Simulation summary

1. ZnTe (space group P63mc), (10-10)-oriented surface, 5.0 Å film: PBE+D4 (remark: doubtful: it includes the strain energy of another functional's geometry) surface energy per unit area 0.67 J/m² [expt.: ZnTe (F-43m): surface energy 0.56 J/m² ((110) face, fracture energy, fracture experiments)]
2. Pt6GeGa2 (space group P-6): r2SCAN calculated energy band gap 0.00 eV
3. Ru2Sb2TeS (space group P21), (001) surface, 6.0 Å film: PBE work function Φ 4.03 eV
4. ordered InP0.5Sb0.5 (space group P3m1): PET-OMAD-S+D3(BJ) (machine-learned potential) elastic stiffness c44 15.50 GPa, polycrystalline Poisson's ratio ν (Hill average) 0.337, polycrystalline longitudinal sound velocity 3.817 km s⁻¹, isotropic aggregate VS 1.891 km s⁻¹, θD from elastic constants 206.3 K
5. Pb6S5Se (space group P-3m1), (10-10) surface, 3.7 Å film: PBE ionization potential 4.53 eV
6. Ru (space group Fm-3m), (111)-oriented surface, 10.9 Å film: PBEsol surface energy per unit area 2.79 J/m²
7. CsSrICl2 (space group P4mm): PBE formation energy -2.17 eV per atom
8. MnAu2 (space group I4/mmm): PBEsol cell volume per atom 16.2 Å³ per atom
9. ordered In0.4Ga0.6As (space group C2): PET-OMat-S (machine-learned potential) bulk modulus 54 GPa
10. ordered Hf0.75Ti0.25S0.25Se1.75 (space group Cm), free-standing 2D crystal, 1 layer: PW91 calculated Eg (direct) 0.338 eV
11. CuScAsCl (space group R3m): optB88-vdW cell volume per atom 23.1 Å³ per atom
12. CaF2-type PtAl2, (110)-oriented surface, 8.4 Å film: PBE (remark: doubtful) density of states within about 0.2 eV of the Fermi energy 0.446 states/eV per atom
13. Co (space group Fm-3m): PBEsol Fermi-level density of states 1.235 states/eV per atom, ⟨vF⟩ 3.724 10⁵ m/s, degree of spin polarisation around EF -73.88 %, largest on-site spin moment 1.736 μB [expt.: Co (cubic close-packed (fcc), nanocrystalline, Fm-3m): ordered moment 1.8 μB (film, 21.6 nm, for Co, 300 K, SQUID magnetometry)]
14. RuTi, film with its surfaces parallel to the (110) planes, about 9 Å thick: LDA work function Φ 4.85 eV
15. half-Heusler MnNiAs, (110)-oriented surface, 6.0 Å film: LDA density of states within about 0.2 eV of the Fermi energy 0.498 states/eV per atom, degree of spin polarisation around EF 29.09 %, largest on-site spin moment 3.978 μB
16. Al6AsP5 (space group P31m): RPBE (remark: doubtful: it includes the strain energy of another functional's geometry) AlP–AlAs mixing energy (P63mc endmembers as reference) 2.726 meV per atom
17. Fe3Ge2 (space group P-6m2), (11-20)-oriented surface, 3.9 Å film: LDA density of states within about 0.2 eV of the Fermi energy 1.059 states/eV per atom, degree of spin polarisation around EF -45.24 %, largest on-site spin moment 2.361 μB
18. Nb2CN (space group P-3m1), neutral Nb vacancy defect (Vac_Nb), 36-atom cell, from the pure elements: r2SCAN (remark: doubtful: it includes the strain energy of another functional's geometry) ΔEf 3.56 eV
19. beta-GaSe (space group P63/mmc), free-standing 2D crystal, 2 layers: PBE+D3(BJ) energy of cleavage 0.30 J/m²
20. Sn4Si3Ge5 (space group Cm): PET-MAD-S 1.6 (machine-learned potential) cell volume per atom 26.0 Å³ per atom
21. zinc blende CuCl, (110)-oriented surface, 9.4 Å film: PBE ionization potential 5.23 eV
22. InBAs2 (space group R3m): PBEsol lattice parameter a 3.796 Å, c-axis length 19.57 Å, crystal density 5.621 g/cc, average nearest-neighbour interatomic distance 2.223 Å, minimum interatomic distance 2.045 Å
23. NiAs-type NiBi (space group P63/mmc), (10-10)-oriented surface, 10.9 Å film: PBE average nearest-neighbour interatomic distance 2.639 Å, separation of the film's two opposite outermost atomic planes 9.408 Å, minimum interatomic distance 2.550 Å
24. bct Sn (space group I4/mmm), (001)-oriented surface, 10.5 Å film: MACE-MPA-0 (machine-learned potential) (remark: doubtful) surface energy per unit area 0.35 J/m² [expt.: Sn (I41/amd): mean surface energy 0.68 J/m² (at the melting point)]
25. hcp Sc, (0001)-oriented surface, 10.2 Å film: LDA density of states within about 0.2 eV of the Fermi energy 2.561 states/eV per atom
26. zincite (ZnO), (10-10)-oriented surface, 11.4 Å film: optB88-vdW surface energy per unit area 1.32 J/m²
27. Ga2AlAs3 (space group Imm2), (010)-oriented surface, 6.0 Å film: r2SCAN CBM depth below vacuum 4.93 eV
28. HgSe (space group R3m), As dopant on a Se site (As_Se), under -1.2% of biaxial strain in the (111) plane, 1 in 16: PBEsol calculated E_LUMO − E_HOMO 0.000 eV
29. ordered InSe0.75S0.25 (space group C2/m), free-standing 2D crystal, 2 layers: HSE06@PBE calculated energy band gap 1.85 eV
30. TiHf3C3N (space group R3m): PBE lattice parameter a 3.228 Å, c-axis length 31.38 Å
31. chalcopyrite CuInSe2 (space group I-42d), (110)-oriented surface, 4.1 Å film: HSEsol calculated Eg (direct) 2.230 eV [expt.: bulk CuInSe2 (chalcopyrite, I-42d): band gap 1.02 eV (300 K)]
32. TaVO5 (space group P21/m), (010) surface, 9.3 Å film: PBE calculated energy band gap 1.23 eV